Calculations on ScCu2Au2Sn (Imm2) with LDA yield an enthalpy of formation of -0.3 eV per atom.

Calculations on tetragonal VPt₅ (P4/mmm) with MACE-MPA-0 (machine-learned potential) yield an enthalpy of formation of -0.3 eV per atom.

With WC, we obtain for LiTaOsGe (F-43m) an enthalpy of formation of -0.3 eV per atom.

With r2SCAN, we obtain for rhombohedral ordered ScGe₀.₅Sn₀.₅O₃ (R3) an enthalpy of formation of -2.6 eV per atom.

With r2SCAN, we obtain for orthorhombic BeCdSSe (Pmc2₁) an enthalpy of formation of -0.9 eV per atom.

Calculations on LiNbO3-type ZnGeO₃ (R3c) with LDA yield an enthalpy of formation of -1.9 eV per atom.

With r2SCAN, we obtain for cubic TaIrCo₄ (F-43m) an enthalpy of formation of -0.2 eV per atom.

Calculations on tetragonal ordered ZrSi₁.₅Ge₀.₅C₂ (I-4m2) with PBEsol+SOC (remark: doubtful: it includes the strain energy of another functional's geometry) yield an enthalpy of formation of 0.1 eV per atom.

With PET-OMAD-S (machine-learned potential), we obtain for rhombohedral ordered Mg₀.₆Hg₀.₄S₀.₂Se₀.₈ (R3m) an enthalpy of formation of -0.8 eV per atom.

With WC, we obtain for rhombohedral CdTlAsSe (R3m) an enthalpy of formation of -0.2 eV per atom.

Calculations on BaPdO3 (P63mc) with PBEsol yield an enthalpy of formation of -1.6 eV per atom.

With SCAN+rVV10, we obtain for NiCu2Al (I4/mmm) an enthalpy of formation of -0.3 eV per atom.

Calculations on tetragonal Ru₂ZnP (P4/mmm) with r2SCAN yield an enthalpy of formation of -0.3 eV per atom.

Calculations on rhombohedral Cd₂Zn₅STe₆ (R3m) with r2SCAN yield an enthalpy of formation of -0.6 eV per atom.

Calculations on triclinic Al₂SeSBr₂ (P-1) with r2SCAN+D4 yield an enthalpy of formation of -1.3 eV per atom.

With HSE06, we obtain for monoclinic Ga₄Cd (C2/m) (remark: doubtful: it includes the strain energy of another functional's geometry) an enthalpy of formation of 0.1 eV per atom.

With MACE-MPA-0 (machine-learned potential), we obtain for tetragonal Cs₂NaAuO (P4/mmm) an enthalpy of formation of -0.8 eV per atom.

Calculations on V4AgCuC2 (P-6m2) with PET-MAD-S 1.6 (machine-learned potential) yield an enthalpy of formation of -0.3 eV per atom.

Experiment gives Cu2ZnSnS4 (I-4) a formation enthalpy of -467.6 kJ/mol. Calculations on tetragonal Cu₂ZnSnS₄ (P-42m) with LAK (remark: doubtful: it includes the strain energy of another functional's geometry) yield an enthalpy of formation of -0.7 eV per atom.

With PBEsol, we obtain for monoclinic Zr₆Al₂GaC₃ (C2/m) an enthalpy of formation of -0.7 eV per atom.

With r2SCAN+D3(BJ), we obtain for VSCl (C2/m) (remark: doubtful) an enthalpy of formation of -1.5 eV per atom.

Calculations on Li2PbGeSe2S2 (Fmm2) with MS0 yield an enthalpy of formation of -0.8 eV per atom.

With r2SCAN, we obtain for YAlPAs (P3m1) an enthalpy of formation of -0.8 eV per atom.

With vdW-DF-cx, we obtain for GaInSe2 (R3m) an enthalpy of formation of -0.5 eV per atom.